{"formula": "Ca3STe2", "sg": "P-3m1, no. 164", "xc": "DFT-PBEsol", "elastic stiffness constant C33 [GPa]": 76.08, "elastic stiffness constant C44 [GPa]": 37.49, "ν (Hill average)": 0.237, "polycrystalline longitudinal sound velocity [km s⁻¹]": 4.601, "transverse sound velocity v_t of the polycrystalline aggregate [km s⁻¹]": 2.701, "elastic-constant Debye temperature T_D [K]": 293.6}
{"formula": "h-BN", "sg": "P63/mmc, no. 194", "case": "+1.5% shear, axes [0001] and [1-100]", "xc": "rev-vdW-DF2", "strain energy per atom [meV/atom]": 0.028, "σ_shear [GPa]": 0.081}
{"formula": "ε-SnAg3", "expt.": "volume = 18.49 Å³/atom (diffraction)", "xc": "SCAN+rVV10", "average volume per atom [Å³/atom]": 18}
{"formula": "L12 SnPd3", "case": "ε_biax = +1% in the (110) plane", "xc": "DFT-PBEsol", "strain energy per atom [meV/atom]": 2.482, "avg. in-plane stress (+ = tension) [GPa]": 2.633}